## defect chalcopyrite ZnIn2Te4
rev-vdW-DF2 results
atomic volume: 34.6 Å3/atom

## rhombohedral In3GaSb4 (indium gallium antimonide) in R3m, no. 160
PBEsol results
atomic volume: 33.1 Å3/atom

## monoclinic SrMoF6 (strontium molybdenum fluoride) in C2/m, no. 12
PBEsol results
atomic volume: 14.4 Å3/atom

## tetragonal Li2SrSiO4 in I-42m, no. 121
MACE-MPA-0 (machine-learned potential) results
atomic volume: 11.5 Å3/atom

## tetragonal CdMg4S4Se in I-4m2, no. 119
PET-OMat-S (machine-learned potential) results
atomic volume: 24.4 Å3/atom

## monoclinic TiGeO4 in P2/c, no. 13
PET-OMat-S (machine-learned potential) results
atomic volume: 10.0 Å3/atom

## rhombohedral BeZnSTe in R3m, no. 160, +0.8% strain applied along the [0001] axis
PET-OMAD-S (machine-learned potential) results
atomic volume: 21.0 Å3/atom

## rhombohedral Ta-Nb-Co-Cu compound TaNbCo3Cu in R3m, no. 160, (0001) biaxial strain, ε = +1.5%
PET-OMat-S (machine-learned potential) results
atomic volume: 13.2 Å3/atom

## Ba3Sb2O8 in R-3m, +2.4% biaxial strain in the (0001) plane
LDA results
atomic volume: 17.2 Å3/atom

## rhombohedral Pb2BiI (lead bismuth iodide) in R-3m, no. 166
PBEsol results
atomic volume: 35.8 Å3/atom

## AsSeI in P21/m
rVV10 results
atomic volume: 31.1 Å3/atom
lab value: AsSeI (P21/c): volume = 30.09 Å³/atom (diffraction)

## Ni6Ge2Si in P-62m, +2% biaxial strain in the (0001) plane
PBEsol results
atomic volume: 11.3 Å3/atom